[vdW-DF-cx] FeSi-type RuSi (#198): V/N = 13.2 Å^3/atom
[PBEsol] orthorhombic molybdenum chromium oxide MoCrO4 (#65) (remark: doubtful: this method may have relaxed the cell to another structure than the given one): V/N = 10.2 Å^3/atom
[PET-OMat-S (machine-learned potential)] n = 3 Ruddlesden–Popper Sr4Ti3O10, uniaxial [100] strain of -1.6%: V/N = 12.9 Å^3/atom
[PBE+U] triclinic Cs6FeGe2O8 (#2): V/N = 24.2 Å^3/atom
[r2SCAN] cubic Ti (#229): V/N = 17.2 Å^3/atom [experiment: volume = 17.68 Å³/atom (298 K, diffraction)]
[PBE] monoclinic magnesium tin zinc selenide Mg6SnZnSe8 (#12), biaxially strained by -1% in the (001) plane: V/N = 21.4 Å^3/atom
[PBEsol] orthorhombic scandium niobium gallium antimonide ScNbGa2Sb2 (#38), biaxially strained by +2.4% in the (001) plane: V/N = 19.9 Å^3/atom
[SevenNet-l3i5 (machine-learned potential)] tetragonal lanthanum yttrium copper antimonide LaYCu2Sb4 (#99), biaxially strained by -2.4% in the (110) plane: V/N = 23.5 Å^3/atom
[SevenNet-0 (machine-learned potential)] C15 HfV2 (#227), biaxially strained by +2% in the (001) plane: V/N = 16.5 Å^3/atom [experiment: unstrained HfV2 (Fd-3m): volume = 16.80 Å³/atom (diffraction)]
[PBEsol] rhombohedral potassium yttrium oxide KYO2 (#166): V/N = 15.7 Å^3/atom
[TPSS] cubic Ag3Zn intermetallic (#221): V/N = 16.3 Å^3/atom
[r²SCAN+D3(BJ)] monoclinic InSe: V/N = 26.9 Å^3/atom